Computed values

1. layered hexagonal aluminum nitride: SevenNet-l3i5 (machine-learned potential) atomic volume 9.9 Å^3/atom; vs observed: AlN (P63mc): volume 10.43 Å³/atom (diffraction)
2. Si4Ge3Sn (space group Pm), -1% biaxial strain in the (001) plane: PET-OMat-S (machine-learned potential) atomic volume 23.0 Å^3/atom
3. tetragonal ordered In0.5Ga0.5O (space group P4mm, tetragonal): rev-vdW-DF2 atomic volume 16.3 Å^3/atom
4. zinc-blende GaSb (space group F-43m): LDA atomic volume 28.2 Å^3/atom
5. AlPO4 (space group P63mc), +2.4% biaxial strain in the (0001) plane: PBE+D4 atomic volume 18.4 Å^3/atom; vs observed: unstrained AlPO4 (P3221): volume 12.88 Å³/atom (298 K, diffraction)
6. hexagonal In3Ag3Mg2 (space group P-6m2, hexagonal), biaxially strained by -1.2% in the (0001) plane: LDA atomic volume 18.8 Å^3/atom
7. cubic perovskite PbSnO3 (space group Pm-3m), at 5 GPa: MACE-MPA-0 (machine-learned potential) atomic volume 13.6 Å^3/atom; vs observed: PbSnO3 (Fd-3m) at ambient pressure: volume 15.39 Å³/atom (diffraction)
8. monoclinic Zn2Ga2InAlO8 (space group Pm, monoclinic), uniaxial strain ε = -1% along [100]: PET-OMat-S (machine-learned potential) atomic volume 11.3 Å^3/atom